Calculated properties

As measured, TiO2 (P42/mnm) has a volume of 10.38 Å³/atom (diffraction).
Q: What does GFN1-xTB (tight binding) give for TiO2 (P3121)?
A: The volume is 17.0 Å³/atom.

Task: estimate the DFT-PBE result for Cs2PdCuF6 (Fm-3m) (remark: doubtful).
Answer: mean distance to the nearest neighbour 2.312 Å

Task: estimate the MACE-MPA-0+D3(BJ) (machine-learned potential) result for Zr2SnTiO8 (I-42m).
Answer: formation energy -3.00 eV/atom

Q: What does rev-vdW-DF2 give for L11 NiCu (R-3m) (at 6 GPa)?
A: The density of states at the Fermi level is 0.736 states/eV per atom and the mean Fermi velocity is 4.058 10⁵ m/s.

Q: What does DFT-r2SCAN give for HgZnSe2 (P3m1) (+1% biaxial strain in the (0001) plane)?
A: The volume is 26.4 Å³/atom.

Q: What does HSE06@PBE give for BaCaZr2O6 (Imm2) (shear strain of +4.5% between the [001] and [010] directions)?
A: The calculated smallest direct gap is 5.559 eV.

Task: estimate the HSE06@PBE result for α-cristobalite-type CO2 (P41212) (at 9 GPa).
Answer: calculated smallest direct gap 9.263 eV

Task: estimate the DFT-r2SCAN result for cubic SrMoO3.
Answer: density of states within about 0.2 eV of the Fermi level 0.372 states/eV per atom